Computed values

When the point defect Zn_Al (site 3 of 4) in Al4BAs5 (Cm) (1-in-12 replacement) is calculated with GGA-PBE, the calculated gap between filled and empty levels is 0.000 eV.
When the pyrite-type IrTe2 (001) surface (13.1 Å thin film) is calculated with GGA-PBE, the work function is 4.5 eV. In the lab, IrTe2 (P-3m1) shows a work function of 5.3 eV (single crystal, (001) face, 298 K, photoemission secondary-electron edge).
We ran PBE+D3(BJ) on an atomically thin sheet of InOCl (Pmmn) (1L) and found that its mean distance to the nearest neighbour is 2.280 Å, its height between the outermost atoms is 5.665 Å, its lattice constant a is 3.549 Å and its lattice constant b is 4.101 Å.
When ordered Mg0.75Zn0.25Se (R-3m) is calculated with GGA-PBEsol, the elastic Debye temperature is 358.8 K.